First-principles data

Within MS2, the (11-20) surface of Mg3SSe2 in P3m1 (8.3 Å film) is found to have an ionization potential of 6.5 eV.
Within r2SCAN+D3(BJ), a neutral O interstitial in chalcopyrite ZnGeAs2 in I-42d (32-atom cell) is found to have a calculated widest gap near the Fermi level of 0.461 eV and a calculated gap between filled and empty levels of 0.461 eV. In experiments on undoped ZnGeAs2 (I-42d), the band gap is 1.15 eV.
The (100) surface of NiAl5 in C2/m (20.0 Å film) was studied in PET-OMat-S (machine-learned potential), where its surface energy equals 0.7 J/m2.
Within DFT-PBEsol, the (100) surface plane of orthorhombic V₃RuCo₂Si₃ in Imm2, #44 (3.9 Å slab) is found to have a mean distance to the nearest neighbour of 2.177 Å, a distance between the film's outermost nuclei of 2.089 Å and a shortest distance between two atoms of 2.094 Å.
tetragonal IrGa₃ in P4₂/mnm, #136 was studied in revPBE, where its formation energy equals -0.3 eV/atom. In experiments on IrGa3 (P42/mnm), the formation enthalpy is -165 kJ/mol (298 K, direct synthesis calorimetry).
Within DFT-PBEsol, trigonal In₃PAsSb in P3m1, #156 is found to have a bulk modulus of 54 GPa.
The (001) surface plane of orthorhombic CaBi₂ in Cmcm, #63 (6.8 Å slab) was studied in optB88-vdW, where its density of states within about 0.2 eV of the Fermi level equals 1.011 states/eV per atom.
Within MACE-MPA-0 (machine-learned potential), the (10-11) surface plane of rhombohedral Sc₂O₃ (scandium oxide) in R-3c, #167 (6.6 Å slab) is found to have a surface energy of 1.0 J/m2.
Within WC, the (11-20) surface plane of rhombohedral Al₂PSb in R3m, #160 (10.3 Å slab) is found to have a calculated band gap of 0.4 eV.
The (100) surface plane of orthorhombic Ag₂CuSn in Pmn2₁, #31 (4.6 Å slab) was studied in DFT-r2SCAN (remark: doubtful: it includes the strain energy of another functional's geometry), where its surface energy equals 0.7 J/m2.
Within DFT-r2SCAN, BaSrZrO4 in Cmcm is found to have a formation energy of -3.4 eV/atom.
Within DFT-PBEsol, the (010) surface plane of orthorhombic GaAl₂N₃ in Imm2, #44 (9.4 Å slab) is found to have an ionization potential of 5.7 eV.
The (100) surface plane of tetragonal Sb₂POCl in P4/nmm, #129 (7.8 Å slab) was studied in DFT-PBEsol, where its surface energy equals 0.3 J/m2.
tetragonal Pb₄C₃Ge in P-4m2, #115 was studied in DFT-r2SCAN (remark: doubtful), where its density of states within about 0.4 eV of the Fermi level equals 0.190 states/eV per atom.
A (001)-cut slab of GaAl₄ (approx. thickness: 12 Å, orientation: {311} (parent cubic basis), substitution: In for outermost Al) was studied in DFT-PBEsol, where its mean distance to the nearest neighbour equals 2.818 Å, its height between the outermost atoms equals 11.46 Å and its distance from a replaced site to the nearest atom of the rest of the film equals 2.916 Å.
The (010) surface of Ti4CN3 in C2/m (4.5 Å film) was studied in DFT-r2SCAN, where its calculated band gap equals 0.0 eV.